Computed values

Formula  Space group  observed  Theory  Modulus of rigidity [GPa]  Young's modulus (Y) [GPa]
trigonal SrTa2O6  No. 162  -  r2SCAN meta-GGA  47  123
monoclinic Li4CdP2  No. 9  -  r2SCAN+rVV10  39  93
tetragonal ScGeTe  No. 129  -  r2SCAN+rVV10  45  111
rhombohedral CoZn3  No. 146  -  r2SCAN meta-GGA  43  115
rhombohedral Mo2ZnGa7  No. 166  -  r2SCAN meta-GGA  54  135
Cu2O  Cmce  Cu2O (Pn-3m): shear modulus = 10.3 GPa (single crystal, ultrasonic); Cu2O (cuprite, Pn-3m): Young's modulus = 30.12 GPa  r2SCAN+U  7  21
monoclinic CsZnInTe3  No. 15  -  r2SCAN meta-GGA  10  26
orthorhombic MgVSiO4  No. 74  -  r2SCAN+U  116  291